r2SCAN predicts that cubic Mg3 Pb1 S4 (space group Pm$\bar{3}$m) has an electronic DOS in a window of about ±0.4 eV centered on the Fermi energy of 0.019 states/eV per atom and an energy of mixing ΔE$_{mix}$ (reference states: PbS and MgS, both in space group Fm$\bar{3}$m) of 175.7 meV/atom.

PW91 predicts that trigonal Ag3 Li1 Mg2 (space group P$\bar{3}$m1) has an electronic DOS in a window of about ±0.4 eV centered on the Fermi energy of 0.301 states/eV per atom.

LDA gives hexagonal Al1 Ti1 (space group P$\bar{6}$m2) (superlattice with 3/3 periodicity) an electronic DOS in a window of about ±0.4 eV centered on the Fermi energy of 0.908 states/eV per atom.

optB88-vdW predicts that Ti2CN (space group P4/mmm) (1 + 1 superlattice) has an electronic DOS in a window of about ±0.4 eV centered on the Fermi energy of 0.324 states/eV per atom, a directionally averaged bare plasma frequency of 5.673 eV, a Drude plasma frequency for light polarized in the basal plane of 5.544 eV, a c-axis unscreened plasma energy of 5.922 eV, a direction-averaged ρλ of 9.447 10⁻¹⁶ Ω m² and a basal-plane resistivity scaling figure of merit (ρ$_{0λ}$) of 9.655 10⁻¹⁶ Ω m².

revPBE predicts that hexagonal ordered Ta$_{0.5}$Nb$_{0.5}$N (space group P$\bar{6}$m2) (superlattice with 2/2 periodicity) has an electronic DOS in a window of about ±0.4 eV centered on the Fermi energy of 0.093 states/eV per atom.

r2SCAN predicts that cubic V3 W1 (space group Fm$\bar{3}$m) has an electronic DOS in a window of about ±0.4 eV centered on the Fermi energy of 1.308 states/eV per atom.

WC predicts that 9R Li (space group R-3m) has an electronic DOS in a window of about ±0.4 eV centered on the Fermi energy of 0.469 states/eV per atom, a directionally averaged bare plasma frequency of 6.527 eV, a Drude plasma frequency for light polarized in the basal plane of 6.439 eV, a c-axis unscreened plasma energy of 6.699 eV, a direction-averaged ρλ of 9.604 10⁻¹⁶ Ω m² and a basal-plane resistivity scaling figure of merit (ρ$_{0λ}$) of 9.734 10⁻¹⁶ Ω m². Experimentally, Li (Im-3m) has a plasma energy of 6.4 eV (Drude fit to optical data) and a plasma energy of 6.4 eV (by fitting optical data).

LDA gives B2 NiAl an electronic DOS in a window of about ±0.4 eV centered on the Fermi energy of 0.415 states/eV per atom.